formula & space group & system & method & result & measured \\
\hline
L12 ZrRh$_3$ & - & - & DFT-r2SCAN & volume per atom 15.2 Å³ per atom & volume = 15.14 Å³/atom (diffraction) \\
CaAg2VO4 & P-1 & - & r2SCAN+U & mass per unit volume 5.63 g/cm³; formation energy with respect to competing phases 24 meV per atom; DOS(E$_F$) 0.04 per eV per atom & - \\
SrZrO3 & R-3c & (01-12) surface & DFT-r2SCAN & surface energy γ 1.22 J/m² & - \\
PaMn$_2$Ga$_2$ & I4/mmm & - & DFT-r2SCAN & maximum local magnetic moment 3.60 Bohr magnetons; magnetisation μ$_{0M}$ 0.00 T; magnitude of the spin polarization at the Fermi level 0.00 %; E(lowest non-FM order) − E(FM) -101 meV per magnetic atom & - \\
NiSnSb$_2$(001) surface & Immm & no spin & DFT-r2SCAN & E$_{vac}$ − E$_F$ 4.32 eV & - \\
Zn$_3$O$_2$Se & Cmc2$_1$ & - & r2SCAN+rVV10 & mass per unit volume 5.86 g/cm³; formation energy with respect to competing phases 68 meV per atom; atomisation energy per atom 3.56 eV/atom & - \\
Ca$_6$Mg$_3$Al & P2$_1$/m & - & DFT-r2SCAN & mass per unit volume 1.77 g/cm³; formation energy with respect to competing phases 51 meV per atom; atomisation energy per atom 2.20 eV/atom; DOS(E$_F$) 0.71 per eV per atom & - \\
YNbO$_3$ & Pma2 & - & DFT-r2SCAN & net magnetic moment μ 0.00 μ_B/atom & - \\
LiTiV2S4 & P-3m1 & - & DFT-r2SCAN & mass per unit volume 3.75 g/cm³; atomisation energy per atom 4.85 eV/atom; DOS(E$_F$) 0.301 per eV per atom & - \\
Ti$_3$Zn$_2$N & P4$_1$32 & - & DFT-r2SCAN & bulk modulus B$_0$ 155 GPa & - \\
Bi$_2$S$_5$ & C2 & - & r2SCAN+rVV10 & volume per atom 26.8 Å³ per atom & - \\
U$_2$Ir$_3$Si & P6$_3$/mmc & - & DFT-r2SCAN & formation energy from the elements -0.88 eV/atom & - \\